First-principles data

tetragonal SrCaZr₂O₆ (P4/mmm) | DFT-PBEsol | heat of formation -3.30 eV atom⁻¹
tetragonal ScAlN₂ (P4/mmm), -2% (001) biaxial strain | DFT-PBE | strain energy 11.84 meV/atom | average in-plane normal stress (+ tensile, − compressive) -9.585 GPa
hexagonal ZrVS₄ (P6̄m2), at the lattice parameters of ZrMoS₄ | PBE+D3(BJ) | average nearest-neighbour interatomic distance 2.465 Å | avg. NN distance at the V site (6 neighbors) 2.406 Å
orthorhombic Mn₂Fe₃Co₃ (Pmm2), +1.2% strain applied along the [100] axis | MEAM (force field) | volume 11.7 A^3/atom
monoclinic TiSiN₂O (Cm) | DFT (LDA) (remark: doubtful: it includes the strain energy of another functional's geometry) | heat of formation -2.01 eV atom⁻¹
cubic TaS₂ (Pa3̄) | PET-OMAD-S (machine-learned potential) (remark: doubtful: it includes the strain energy of another functional's geometry) | heat of formation -0.68 eV atom⁻¹ [experiment: TaS2 (hexagonal): formation enthalpy = -354 kJ/mol (298 K)]
In2TeSe (R3m) | GW (G0W0@PBE) (remark: doubtful: the result may have an error that comes from the set-up or the analysis) | calculated Eg^dir 0.193 eV
cubic Ni₂MnHg (Fm3̄m) | DFT-PBEsol | heat of formation 0.11 eV atom⁻¹
GaSb, two-dimensional (2D) nanosheet | DFT (LDA) (remark: doubtful) | work function 5.22 eV
MgZn4O5 (C2/m), +0.75% uniaxial strain along [001] | DFT-r2SCAN | calculated Eg^dir 2.387 eV [experiment: Zn0.8Mg0.2O (alloy, Fm-3m): smallest direct gap = 4.73 eV (film, abstract says band gap)]
trigonal KTlBr₂ (P3̄m1) | DFT-r2SCAN | heat of formation -1.55 eV atom⁻¹
trigonal LiNbO₃, ε_biax = +3% in the (112̄0) plane, all other strains zero | DFT-PBEsol | hole effective mass (harmonic mean over directions) 2.175 m0 | strain energy 14.34 meV/atom | average in-plane normal stress (+ tensile, − compressive) 7.228 GPa
hexagonal VC₂ (P6/mmm), at the lattice parameters of VB₂ | DFT-PBE | lowest zone-centre optic mode frequency (negative when imaginary) -500.6 cm-1
Tl3SbS3 (R3m), +6.75% shear strain between [0001] and [1-100] | DFT-PBEsol (remark: doubtful: the k-points may have missed a band edge, or a crossing of bands) | electron effective mass m* 0.26 m0 [experiment: unstrained Tl3SbS3 (R3m): electron mass = 0.12 m_e (10 K, from exciton line shapes in wavelength-modulated reflection)]
cubic Na₄Br₃Cl (Pm3̄m), at a pressure of 1 GPa | DFT-PBEsol (remark: without LO-TO splitting) | maximum zone-center phonon frequency (no LO-TO splitting) 181 cm-1
monoclinic LuNbO₄ (P2/c) | HSE06@PBE | calculated Eg^dir 5.632 eV
AgInTcCl6 (R3) | PET-OMat-S (machine-learned potential) (remark: doubtful: it includes the strain energy of another functional's geometry) | heat of formation -0.88 eV atom⁻¹
CdNi2Br6, sheet, -1% uniaxial strain in its plane, at right angles to a shortest lattice vector | DFT (LDA) | E_vac − E_CBM 5.41 eV
tetragonal In₂GaAl₃P₆ (P4̄m2), -1% (110) biaxial strain | HSE06@PBE | calculated energy band gap 2.16 eV
orthorhombic Ta₂NbSi₆ (C222), +2.4% strain applied along the [010] axis | PET-MAD-S 1.6 (machine-learned potential) | volume 14.6 A^3/atom
W₂S₃Se, two-dimensional (2D) nanosheet | GLLB-SC | electron effective mass m* 0.35 m0
HfTiCSi (R3m), +3% biaxial strain in the (0001) plane | DFT-r2SCAN (remark: doubtful) | strain energy 18.15 meV/atom
monoclinic HfCl₄ (P2/c) | PBE+D3(BJ) | lowest zone-centre optic mode frequency (negative when imaginary) 39.49 cm-1 | orientationally averaged electronic relative permittivity εr,∞ 3.241 | n_avg (long-wavelength limit, mean over directions) 1.800
β-SiC | PET-OMat-S (machine-learned potential) | incompressibility 211 GPa [experiment: bulk modulus = 228 GPa (zinc-blende (B3, 3C), powder, 300 K, in situ synchrotron XRD)]
trigonal W₃MoSe₆Te₂ (P3m1), +1.5% (0001) biaxial strain | GLLB-SC | hole effective mass (harmonic mean over directions) 0.889 m0
monoclinic In₄AlGa₃N₇P (Pm) | DFT (LDA) (remark: doubtful: it includes the strain energy of another functional's geometry) | heat of formation -0.48 eV atom⁻¹
AuCd (P63/mmc), on the lattice of AuSn | DFT-r2SCAN | calculated energy band gap 0.00 eV
monoclinic Y₆ScGaN₈ (C2/m), +0.5% strain applied along the [001] axis | DFT-PBE | calculated Eg^dir 0.694 eV
orthorhombic CrGaF₅ (Immm) | RPBE | near-Fermi-level density of states (DOS, window half-width ≈ 0.2 eV) 0.149 states/eV per atom | spin polarisation near the Fermi level 100 % | maximum site-projected spin moment 3.742 Bohr magnetons
trigonal K₃NaSe₂O₈, -3% strain applied along the [11̄00] axis | MACE-MPA-0 (machine-learned potential) | volume 16.7 A^3/atom [experiment: unstrained K3NaSe2O8 (P-3m1): volume = 16.29 Å³/atom (diffraction)]
CaH₂O₂, two-dimensional (2D) nanosheet | HSE06@PBE | E_vac − E_CBM 0.99 eV
rhombohedral Li₂TaNbO₆ (R3) | DFT (LDA) | heat of formation -3.13 eV atom⁻¹